Computed values

When Ti₃GeC₂ MAX phase is calculated with revTPSS, the bulk modulus K is 188 GPa. Measurements on it find a bulk modulus of 179 GPa (anvil cell compression).
When NiO [Fm-3m] is calculated with r2SCAN0, the bulk modulus K is 226 GPa. In the lab, NiO (Fm-3m) shows a bulk modulus of 205 GPa (bunsenite, single crystal, 298 K, adiabatic).
When ErVO4 [I41/amd] is calculated with MS2, the bulk modulus K is 147 GPa. Experiment gives it a bulk modulus of 134 GPa (single crystal, single-crystal XRD in helium).
We ran HSEsol on hexagonal Ti₃SiC₂ [P6₃/mmc, no. 194] and found that its bulk modulus K is 214 GPa. Experimentally, it has a bulk modulus of 206 GPa (MAX phase).